| formula | space group | case | method | remark | ω_max(Γ) [cm^-1] | experiment |
|---|---|---|---|---|---|---|
| GaInAsBi | R3m | cell parameters taken from GaInAsSb | PBE | without LO-TO splitting | 236 | - |
| Mg2HfTiO6 | Fm-3m | - | SevenNet-0 (machine-learned potential) | without LO-TO splitting | 946 | - |
| AlB2N3 | Imm2 | strained +0.75% in shear between [010] and [001] | PBE | without LO-TO splitting | 931 | - |
| Al4P2AsSb | P-42m | - | PBEsol | without LO-TO splitting | 395 | - |
| antiperovskite Cr3GaN | Pm-3m | -3.6% biaxial strain in the (001) plane, other dimensions held | r²SCAN | without LO-TO splitting | 859 | - |
| galena (PbS) | Fm-3m | - | PBE | doubtful; without LO-TO splitting | 49 | highest zone-centre phonon = 65 cm⁻¹ (at 300 K) |
| Pt3Cd3In2 | Pmm2 | - | PET-OMAD-S (machine-learned potential) | without LO-TO splitting | 183 | - |
| wurtzite BP | P63mc | at 5 GPa | GFN1-xTB (tight binding) | without LO-TO splitting | 814 | BP (zinc blende, F-43m) at ambient pressure: highest zone-centre phonon = 794 cm⁻¹ (300 K, Raman scattering) |
| Sr2SiMnO6 | P-3m1 | - | PBEsol | not the ground state; without LO-TO splitting | 772 | - |
| rhombohedral GeTe | - | (10-10) plane strained biaxially by -1.6% | PBEsol | without LO-TO splitting | 126 | unstrained GeTe (rhombohedral ferroelectric, R3m): highest zone-centre phonon = 127 cm⁻¹ (Raman scattering) |
| ordered Al0.5In0.5N | P3m1 | - | PBE | without LO-TO splitting | 689 | - |
| α-Zr | - | - | LDA | without LO-TO splitting | 169 | - |
| Sb2S2Te | I4/mmm | at p = 8 GPa | PBEsol | without LO-TO splitting | 334 | - |
| InS | - | 2D form | PET-OMAD-S (machine-learned potential) | without LO-TO splitting | 288 | - |
| PbTe | P63/mmc | - | CHGNet 0.3.0 (machine-learned potential) | without LO-TO splitting | 87 | PbTe (rocksalt, Fm-3m): highest zone-centre phonon = 25.81 cm⁻¹ (single crystal, 100 K, inelastic neutron scattering) |
| ordered Cd0.5Hg0.5S | P-4m2 | - | r²SCAN | without LO-TO splitting | 279 | - |
| ordered Al0.25In0.75P | P-43m | - | PBEsol | without LO-TO splitting | 394 | - |
| CsCl-type ZnLa | Pm-3m | - | PBEsol | without LO-TO splitting | 122 | - |
| K2TaSbO6 | Fm-3m | - | SevenNet-l3i5 (machine-learned potential) | without LO-TO splitting | 850 | - |
| CaH2O2 | - | 2D form, in-plane εxx = εyy = +0.75% | PBE | without LO-TO splitting | 3792 | - |
| elpasolite Cs2LiYCl6 | Fm-3m | - | PBE | without LO-TO splitting | 267 | - |
| anatase HfO2 | I41/amd | (001) plane strained biaxially by -0.5% | r²SCAN | without LO-TO splitting | 680 | unstrained HfO2 (monoclinic, P21/c): highest zone-centre phonon = 774 cm⁻¹ (highest Raman-active mode, Raman spectroscopy) |
| HfAuAl | F-43m | - | PET-OMat-S (machine-learned potential) | without LO-TO splitting | 246 | - |
| SnCl4 | C2/c | - | PBE+D3(BJ) | without LO-TO splitting | 354 | - |
| CoCuIn3 | P3m1 | - | PET-OMat-S (machine-learned potential) | without LO-TO splitting | 199 | - |
| rock-salt HfC | Fm-3m | - | vdW-DF-cx | without LO-TO splitting | 448 | - |
| MoWO6 | P4mm | - | PBE | without LO-TO splitting | 985 | - |
| Hg2Cd2S3Se | P3m1 | - | Stillinger-Weber (force field) | without LO-TO splitting | 370 | - |
| wurtzite ZnTe | - | - | MACE-MPA-0+D3(BJ) (machine-learned potential) | without LO-TO splitting | 180 | ZnTe (zinc blende, F-43m): highest zone-centre phonon = 177 cm⁻¹ (single crystal, 300 K, off-resonance Raman) |
| LiSbSe2 | Cm | - | PBEsol | without LO-TO splitting | 210 | - |
| marcasite-type FeSe2 | Pnnm | +3% uniaxial strain along [001], other dimensions held | MACE-MPA-0 (machine-learned potential) | without LO-TO splitting | 229 | - |
| Pt3NiGeSi3 | Pm | - | PBEsol | without LO-TO splitting | 391 | - |